## trirutile nickel tantalate, Ga on the Ni site (GaNi), 1 in 4
PBEsol+DMFT results
maximum long-time d-shell magnetic moment in the paramagnetic phase: 1.858 Bohr magnetons
largest instantaneous d-shell magnetic moment: 1.905 Bohr magnetons

## FeCo6Pd [No. 156]
PET-OMat-S (machine-learned potential) results
Hill shear modulus: 63.26 GPa
Young's modulus (Voigt–Reuss–Hill average): 167.4 GPa
elastic stiffness constant C11: 268.2 GPa
elastic stiffness constant C12: 136.9 GPa
elastic stiffness constant C13: 81.62 GPa
elastic stiffness constant C33: 286.8 GPa

## CdZn3S2Te2 [No. 156], (11-20) surface plane, 10.3 Å film
DFT (LDA) results
electron affinity (EA): 4.3 eV

## MAX-phase Mo2GaC, F on the C site (FC), 1 in 8
PBEsol+DMFT results
maximum long-time d-shell magnetic moment in the paramagnetic phase: 0.158 Bohr magnetons
largest instantaneous d-shell magnetic moment: 1.755 Bohr magnetons

## Ca3Ni2Ga3 [No. 2], neutral Ga antisite on the Ni site (GaNi), 32-atom cell
DFT-PBEsol results
DOS within ~0.4 eV of EF: 0.527 states/eV per atom

## In3Al2N4As [No. 160], (11-20) surface plane, 7.0 Å film
DFT-HSE06 results
theoretical smallest direct gap: 0.917 eV

## defect chalcopyrite CdAl2S4 [I-4], Ge substituting for Al (site 2 of 2), 1 in 10
HSE06+D3(BJ) results
theoretical maximum gap around the Fermi energy: 2.225 eV
theoretical HOMO-LUMO gap: 0.748 eV
net spin magnetisation per cell: 1 Bohr magnetons
largest single-site spin moment (m_max): 0.190 Bohr magnetons
measured: undoped CdAl2S4 (I-4): band gap = 3.94 eV (single crystal, 85 K, transmittance and reflectance)

## Sc3Se [No. 62], La on the Sc site (LaSc) (14-fold site), 1 in 24
rMS-RPBEl results
DOS within ~0.4 eV of EF: 0.974 states/eV per atom

## Ba2VO4 [No. 139], (0 0 1) surface plane, 19.9 Å film
DFT-r2SCAN results
magnetic moment: 0.1 μ_B/atom

## WTiMo2S8 [No. 44], neutral Mo vacancy (VMo), 24-atom cell
r2SCAN+D3(BJ) results
remark: doubtful: the cell, or its vacuum, may be too small for this result
average displacement of first-nearest-neighbor atoms away from the defect site: 0.082 Å
largest displacement magnitude among host-lattice atoms: 0.598 Å

## MgMoF6 [No. 12], S on the F site (SF) (site 1 of 2), 1 in 24
rVV10 results
net spin magnetisation per cell: 7 Bohr magnetons
largest single-site spin moment (m_max): 1.267 Bohr magnetons

## TaNbMo2 [No. 123], Hf on the Ta site (HfTa), 1 in 8
DFT-r2SCAN results
unit-cell edge length a: 3.222 Å
lattice constant c: 6.446 Å
mean dopant–neighbour distance over the 8 closest atoms: 2.822 Å
relative change in volume per atom: 0.436 %

## MgAuAg3 [No. 15], Li on the Mg site (LiMg), 1 in 6
DFT-r2SCAN results
DOS within ~0.4 eV of EF: 0.254 states/eV per atom

## InGaO3 II, Re on the Ga site (ReGa), 25% Re
revM06 results
remark: doubtful: the moment doesn't fit the electron count, so bands are partly filled on this k-mesh
net spin magnetisation per cell: 0.625 Bohr magnetons
largest single-site spin moment (m_max): 0.509 Bohr magnetons

## Hf2TiIrO8 [No. 35]
DFT-PBEsol results
remark: doubtful
bulk modulus: 239 GPa

## KAg2PSe4 [No. 121], (1 0 0) surface plane, 3.4 Å film
r2SCAN+rVV10 results
ionisation energy: 5.6 eV

## Fe3Ni5 [No. 160], Al on the Ni site (AlNi) (site 1 of 5), 20% Al
MS1 results
DOS within ~0.4 eV of EF: 0.747 states/eV per atom
DOS spin polarization near EF: -39.46 %
net spin magnetisation per cell: 9.795 Bohr magnetons
largest single-site spin moment (m_max): 2.615 Bohr magnetons

## Au4Ag3CdIn [No. 8]
DFT-r2SCAN results
remark: doubtful
energy relative to the composition-weighted average of Au4Ag3In2 and Au4Ag3Cd2 in their C2/m forms: 4.619 meV per atom

## Pt6Ni5P [No. 71], (0 0 1) surface plane, 5.7 Å film
DFT-PBEsol results
theoretical bandgap: 0.0 eV

## Bi5S8 [No. 216], neutral S vacancy (VS) (4-fold site), 26-atom cell, Bi-rich
DFT-HSE06 results
remark: doubtful: it includes the strain energy of another functional's geometry
E_f: -1.4 eV

## Sr2SbBr [No. 141], (1 1 0) surface plane, 9.2 Å film
HISS+SOC results
theoretical smallest direct gap: 1.538 eV

## Cu2V2O7 [Fdd2], (010) surface, 10.2 Å film
DFT-PBEsol results
remark: not the ground state
magnetic moment: 0.2 μ_B/atom

## MgHf2In3 [P4/mmm], (110) surface, 6.6 Å film
DFT-PBEsol results
remark: doubtful
DOS within ~0.2 eV of EF: 0.759 states/eV per atom

## Na2AuCoO4 [No. 38], neutral native O interstitial (O_i), 32-atom cell
DFT-PBEsol results
remark: not the ground state; doubtful
net spin magnetisation per cell: 8 Bohr magnetons
largest single-site spin moment (m_max): 1.513 Bohr magnetons

## SrCaMg5Ag [No. 6]
MS1 results
remark: doubtful: it includes the strain energy of another functional's geometry
heat of formation: -0.1 eV per atom

## PaRu2In [No. 139], Sn on the In site (SnIn), under -0.8% of biaxial strain in the (001) plane, 25% Sn
DFT (LDA) results
remark: doubtful: the average over energy may be far from the value at the Fermi level itself, and can even change the other way
DOS within ~0.4 eV of EF: 1.092 states/eV per atom

## IrRhCuSi [No. 216], neutral Ir vacancy (VIr), 32-atom cell, from the pure elements
DFT-r2SCAN results
E_f: 1.0 eV

## InGa5Sb6 [No. 146], neutral In antisite on the Ga site (InGa) (site 2 of 3), 24-atom cell, from the pure elements
PET-MAD-S 1.6 (machine-learned potential) results
E_f: 0.1 eV

## Rh2InSn, (100) slab, about 9 Å thick ({110} on the underlying cubic axes), with Ga for the outermost In
DFT-r2SCAN results
DOS within ~0.2 eV of EF: 0.563 states/eV per atom

## Zr2PtSi2 [No. 127]
DFT-r2SCAN results
unit-cell edge length a: 6.381 Å
lattice constant c: 4.130 Å

## VCrPt6 [P4/mmm]
DFT-PBEsol results
remark: doubtful
MAE per atom (> 0 for easy axis): 0.238 meV per atom
MAE per unit volume (positive for easy-axis anisotropy): 2.647 MJ/m³

## BaIrGa2 [No. 194], neutral Ba vacancy (VBa), 32-atom cell
MS1 results
DOS within ~0.4 eV of EF: 0.576 states/eV per atom